Calculated properties

Task: estimate the DFT (LDA) result for Sb4S3 in R-3m.
Answer: volume per atom 25 Å^3/atom

Task: estimate the EAM (force field) result for Ti5Ta in P-62m (-2.4% uniaxial strain along [0001]).
Answer: volume per atom 18 Å^3/atom

Q: What does MACE-MPA-0 (machine-learned potential) give for LuCuO2 in R-3m (-2.4% uniaxial strain along [1-100])?
A: The volume per atom is 15 Å^3/atom.

Q: What does r²SCAN+rVV10 give for CH8N4O4S in P-1?
A: The volume per atom is 8 Å^3/atom.

Task: estimate the DFT-PBEsol result for chalcostibite CuSbS2 (uniaxial strain ∥ [010]: -1.2%).
Answer: volume per atom 20 Å^3/atom
In the lab, unstrained CuSbS2 (Pnma) shows a volume of 20.69 Å³/atom (diffraction).

Q: What does rev-vdW-DF2 give for ZnAl2S4 in P-3m1?
A: The volume per atom is 20 Å^3/atom.
In the lab, ZnAl2S4 (Fd-3m) shows a volume of 17.88 Å³/atom (diffraction).

Q: What does rev-vdW-DF2 give for Hf2ZrNbS8 in P3m1 (at 8 GPa)?
A: The volume per atom is 19 Å^3/atom.

Task: estimate the GAM result for Al4CuIr2 in R-3m.
Answer: volume per atom 15 Å^3/atom